Simulation summary

rev-vdW-DF2 gives Pt2 S8 Sn1 Zr1 (P2) (remark: doubtful) a CBM effective mass of 1.19 mₑ.

PET-OMAD-S (machine-learned potential) gives ordered Cd0.75Zn0.25Te0.5Se0.5 (Cmm2) a mean atomic volume of 30 Å3/atom.

When ZnO (P63mc) is measured, the bulk modulus is 142.4 GPa (wurtzite). PBEsol gives wurtzite ZnO (P63mc) a bulk modulus of 146 GPa.

PBE+D3(BJ) predicts that Mo1 Re1 S2 Se2 (R3m) has a near-Fermi-level density of states (DOS, window half-width ≈ 0.2 eV) of 0.517 states/eV per atom.

In the lab, Sr3PbO (Pm-3m) shows a volume of 27.32 Å³/atom (diffraction). CHGNet 0.3.0 (machine-learned potential) predicts that antiperovskite Sr3PbO (Pm-3m) has a mean atomic volume of 28 Å3/atom.

PBEsol predicts that B20 NiSi (P213) has a near-Fermi-level density of states (DOS, window half-width ≈ 0.2 eV) of 0.334 states/eV per atom.

PBE predicts that LiBi2NbO6 (Pm) (+3% biaxial strain in the (010) plane, other dimensions held) (remark: doubtful) has a CBM effective mass of 0.89 mₑ.

rSCAN gives ordered Ge0.5Si0.5O2 (P21) ((001) in-plane biaxial strain of +3%) a theoretical lowest direct band-gap energy E_dir of 4.956 eV.

PBE+D3(BJ) predicts that Cr1 O3 (Ama2) (biaxially strained by +1.6% in the (010) plane, cell otherwise fixed) has a mean nearest-neighbour (NN) spacing of 1.627 Å, a shortest bond length from Cr to its first coordination sphere of 1.581 Å and a maximum distance from Cr to its first-shell neighbors of 1.761 Å.

MACE-MPA-0 (machine-learned potential) predicts that Al2InGa3As6 (P31m) (+0.8% biaxial strain in the (0001) plane) (remark: without LO-TO splitting) has a highest Γ-point phonon frequency of 331 1/cm.

PET-MAD-S 1.6 (machine-learned potential) predicts that Ag1 Cu1 Hg1 I4 (P222) (remark: without LO-TO splitting) has a highest Γ-point phonon frequency of 140 1/cm.

LAK gives ordered Hf0.5Zr0.5O2 (I41/a) (remark: doubtful: it includes the strain energy of another functional's geometry) an energy per atom referenced to the R-3m structure of -46.45 meV atom⁻¹.

PBEsol gives O8 Si1 Ti1 Zr2 (I-4m2) a theoretical VBM–CBM gap of 3.6 eV.

As measured, unstrained ZnSe (zinc blende, F-43m) has a highest zone-centre phonon of 205 cm⁻¹ (powder, 300 K, Raman scattering). vdW-DF-cx predicts that wurtzite ZnSe (P63mc) ((0001) in-plane biaxial strain of +2%) (remark: without LO-TO splitting) has a highest Γ-point phonon frequency of 218 1/cm.

PBEsol predicts that InAlPSb (Pmm2) (+2.4% uniaxial strain along [001], other dimensions held) has a strain-induced change in total energy of 4.027 meV atom⁻¹ and an axial stress under uniaxial loading (tensile positive) of 1.991 GPa.

PBE gives Al2 Ba1 S6 Zr1 (I-42m) an E_form of -1.2 eV/atom.

Experiment gives Hf1 O4 Si1 (I41/amd) a highest zone-centre phonon of 1022 cm⁻¹ (powder, Raman spectroscopy). CHGNet 0.3.0 (machine-learned potential) gives Hf1 O4 Si1 (Cmmm) (remark: without LO-TO splitting) a highest Γ-point phonon frequency of 854 1/cm.

As measured, CuCl (F-43m) has a highest zone-centre phonon of 166 cm⁻¹ (4.2 K, inelastic neutron scattering). PBE predicts that wurtzite CuCl (P63mc) (remark: without LO-TO splitting) has a highest Γ-point phonon frequency of 249 1/cm.

Experiment gives unstrained Mg1 W1 (P2/c) a volume of 32.58 Å³/atom (diffraction). PET-OMat-S (machine-learned potential) predicts that Mg1 W1 (Cmmm) ((010) in-plane biaxial strain of -3%) has a mean atomic volume of 16 Å3/atom.

PBEsol predicts that Al5 In1 N6 (Cm) has a CBM effective mass of 0.28 mₑ.

MACE-MPA-0 (machine-learned potential) predicts that ordered Mg0.5Zn0.5O (P3m1) ((11-20) in-plane biaxial strain of +3%) (remark: without LO-TO splitting) has a highest Γ-point phonon frequency of 485 1/cm.

PBEsol gives Se4 Si1 Zr1 (P-4m2) a near-Fermi-level density of states (DOS, window half-width ≈ 0.2 eV) of 0.181 states/eV per atom.

PBEsol gives Cu1 Ru4 Ta2 Ti3 (P4mm) ((001) in-plane biaxial strain of -0.8%) a lattice parameter along the a axis of 3.031 Å, a length of lattice vector c of 15.73 Å, a mass per unit volume of 11.18 g/cm^3, a mean nearest-neighbour (NN) spacing of 2.636 Å, a shortest bond length from Ru to its first coordination sphere of 2.610 Å and a maximum distance from Ru to its first-shell neighbors of 3.469 Å.

In experiments on unstrained SiO2 (C2221), the volume is 15.08 Å³/atom (diffraction). MACE-MPA-0 (machine-learned potential) gives orthorhombic tridymite (SiO2) (C2221) (uniaxial [100] strain of +1%) a mean atomic volume of 16 Å3/atom.

PBE predicts that C3 Ge1 Si6 (R3m) has an E_form of 0.3 eV/atom.

LDA gives Nb1 O6 Pb2 Ru1 (P4/mmm) a theoretical VBM–CBM gap of 0.0 eV.

PBE gives C5 Ti8 (R-3m) (uniaxial [0001] strain of -0.75%) a near-Fermi-level density of states (DOS, window half-width ≈ 0.4 eV) of 0.508 states/eV per atom, a strain-induced change in total energy of 0.593 meV atom⁻¹ and an axial stress under uniaxial loading (tensile positive) of -2.062 GPa.

In experiments on CuBr (F-43m), the bulk modulus is 36.6 GPa (powder, high-pressure neutron diffraction). r2SCAN gives γ-CuBr (F-43m) a bulk modulus of 51 GPa.

LDA predicts that Ge1 Mo1 Si1 (Cm) has a ⟨dNN⟩ (Mo site, 10-fold coordination) of 2.640 Å.

r2SCAN predicts that Pb1 Se1 Sn1 Te1 (P4/mmm) (uniaxial [001] strain of -1.5%) has an average Poisson strain of 0.104 %.

MACE-MPA-0 (machine-learned potential) gives Rb2NiTe2 (Immm) (-2% uniaxial strain along [010]) a strain-induced change in total energy of 1.046 meV atom⁻¹ and an axial stress under uniaxial loading (tensile positive) of -0.469 GPa.

Experiment gives Mo3Si (Pm-3n) a volume of 14.58 Å³/atom (diffraction). PET-OMat-S (machine-learned potential) predicts that A15 Mo3Si (Pm-3n) has a mean atomic volume of 15 Å3/atom.